Simulation summary

compound; space group; system; expt.; theory; remark; result
manganese tantalum oxide Mn3Ta2O8; I41/a, tetragonal; -; -; DFT (r2SCAN); -; theoretical band gap 2.28 eV
Cu3N; Pm-3m; -; formation enthalpy 74.4 kJ/mol (D0_9, 298.15 K); BLYP; -; formation energy 0.22 eV per atom
titanium nickel antimonide TiNiSb; F-43m, cubic; -; -; DFT (r2SCAN); -; formation energy -0.56 eV per atom
fcc Ca; Fm-3m, cubic; -; volume 43.63 Å³/atom (299 K, diffraction); revPBE+D3; -; volume 40.2 Å³ per atom
Na2Ti2As2O; I4/mmm, tetragonal; -; -; optB86b-vdW; -; magnetic moment 0.03 μB per atom
PrAlO3; R-3c; -; -; r2SCAN+rVV10; -; "elastic constant C33 440 GPa; elastic constant C44 132 GPa; elastic constant C66 115 GPa"
indium telluride In2Te3; Imm2, orthorhombic; using the r2SCAN-rVV10 relaxed structure; In2Te3 (F-43m): smallest direct gap 1.14 eV (298 K); HISS; -; theoretical least direct gap 1.24 eV
CeS; Fm-3m; -; -; optB88-vdW; -; "elastic constant C33 226 GPa; elastic constant C44 29.1 GPa; elastic constant C66 29.1 GPa"
rhombohedral CsGeCl3; R3m, rhombohedral; -; -; DFT (PBE); -; "lattice constant a 7.751 Å; lattice constant c 9.771 Å"
Ba2GdInTe5; Cmc21; -; -; rVV10; -; formation energy -1.32 eV per atom
cubic SrF2; -; -; longitudinal speed of sound 5.208 km/s (300 K, Hill average of single-crystal elastic constants), transverse speed of sound 2.92 km/s (fluorite), Debye temperature 378 K (cubic, single crystal); PBE+D3; -; "longitudinal speed of sound 5.13 km/s; transverse speed of sound 2.78 km/s; Debye temperature 362 K"
BaCuSF; P4/nmm, tetragonal; -; -; revPBE; -; formation energy -1.97 eV per atom
rock-salt RbF; Fm-3m; -; shear modulus 13 GPa (rocksalt), Young's modulus 33.35 GPa (NaCl structure, polycrystal, 298 K, Voigt-Reuss-Hill average of single-crystal constants, from single-crystal elastic constants), Poisson's ratio 0.299 (rock salt, 295 K, Hill average of single-crystal constants, ultrasonic pulse), C11 55.25 GPa (NaCl structure, single crystal, 298 K, adiabatic, ultrasonic), C12 14.49 GPa (NaCl type, single crystal, 300 K); revTPSS; -; "isotropic shear modulus 13.8 GPa; isotropic Young's modulus 34.7 GPa; isotropic Poisson's ratio 0.259; elastic constant C11 49.5 GPa; elastic constant C12 11.4 GPa; elastic constant C13 11.4 GPa"
C15 LuRh2; Fd-3m; -; -; revPBE; -; formation energy -0.73 eV per atom
antifluorite Li2Te; Fm-3m, cubic; -; -; hybrid DFT (HSE06); -; theoretical least direct gap 4.03 eV
double perovskite Ba2MgWO6; Fm-3m, cubic; -; volume 13.35 Å³/atom (diffraction); DFT (PBE); -; volume 13.7 Å³ per atom
rock-salt BaSe; Fm-3m; -; -; RPBE; -; "isotropic shear modulus 19.6 GPa; isotropic Young's modulus 48.8 GPa; isotropic Poisson's ratio 0.245; elastic constant C11 67.9 GPa; elastic constant C12 13.8 GPa; elastic constant C13 13.8 GPa"
cesium thulium zinc telluride CsTmZnTe3; Cmcm, orthorhombic; using the r2SCAN-rVV10 relaxed structure; -; PBE0; 4f levels left out; theoretical band gap 2.74 eV
Hg7InS6Cl5; P-1, triclinic; -; -; vdW-DF2; -; "lattice constant a 7.803 Å; lattice constant b 10.951 Å; lattice constant c 14.411 Å; cell angle α 109.69 degrees; cell angle β 105.76 degrees; cell angle γ 92.91 degrees"
argyrodite-type Ag8SiS6; Pna21, orthorhombic; -; volume 19.59 Å³/atom (diffraction); DFT (PBE); it relaxed far from the starting structure; volume 20.6 Å³ per atom
rubidium calcium fluoride RbCaF3; Pm-3m, cubic; -; bulk modulus 50.33 GPa (perovskite, 298 K, adiabatic, ultrasonic pulse); PBE0; -; bulk modulus 51 GPa
thallium bismuth telluride TlBiTe2; R-3m, rhombohedral; -; a = 4.509, c = 23.13 Å (F5_1); hybrid DFT (HSE06); -; "lattice constant a 4.539 Å; lattice constant c 23.891 Å"
Y-Fe compound YFe3; R-3m, rhombohedral; -; -; DFT (r2SCAN); -; cohesive energy 4.52 eV per atom
zircon-type TmPO4; -; -; -; revPBE+D3; the highest of several in any direction; LO phonon at Γ 1161 cm⁻¹
AuCu3-type LaPd3; -; -; volume 18.85 Å³/atom (diffraction); DFT (PBE); -; volume 18.9 Å³ per atom
thallium lead telluride Tl4PbTe3; I4/mcm, tetragonal; -; -; optB86b-vdW; -; formation energy -0.32 eV per atom
Ta-Ni compound TaNi3; P21/m, monoclinic; -; a = 4.532, b = 5.125, c = 8.632 Å (quoted cell, on the paper's own axes); BLYP; -; "lattice constant a 4.606 Å; lattice constant b 5.194 Å; lattice constant c 8.784 Å; cell angle β 100.78 degrees"
RbAg2SbS4; P3221, trigonal; using the r2SCAN-rVV10 relaxed structure; -; CAM-B3LYP; -; theoretical band gap 4.38 eV
trigonal Se; P3221; -; static permittivity 8.5 (hexagonal, 300 K); r2SCAN+D4; -; static dielectric constant 10.7
rock-salt CsF; -; -; shear modulus 9.61 GPa (NaCl structure, polycrystal, 298 K, Voigt-Reuss-Hill average of single-crystal constants, from single-crystal elastic constants), Young's modulus 25.41 GPa (NaCl structure, polycrystal, 298 K, Voigt-Reuss-Hill average of single-crystal constants, from single-crystal elastic constants), Poisson's ratio 0.323 (NaCl structure, polycrystal, 298 K, Voigt-Reuss-Hill average of single-crystal constants, from single-crystal elastic constants), C11 50.8 GPa (300 K), C12 13.8 GPa (NaCl structure); DFT (LDA); -; "isotropic shear modulus 12.0 GPa; isotropic Young's modulus 32.2 GPa; isotropic Poisson's ratio 0.341; elastic constant C11 66.9 GPa; elastic constant C12 17.3 GPa; elastic constant C13 17.3 GPa"
FeTe2O5Br; P21/c, monoclinic; -; -; RPBE; it relaxed far from the starting structure; formation energy -0.85 eV per atom
lead fluoride PbF2; Fm-3m, cubic; -; longitudinal speed of sound 3.407 km/s (fluorite, 298 K, Hill average of single-crystal elastic constants, resonance), transverse speed of sound 1.7 km/s (fluorite, 298 K, Hill average of single-crystal elastic constants, resonance), Debye temperature 219 K (cubic); RPBE; -; "longitudinal speed of sound 3.42 km/s; transverse speed of sound 1.69 km/s; Debye temperature 212 K"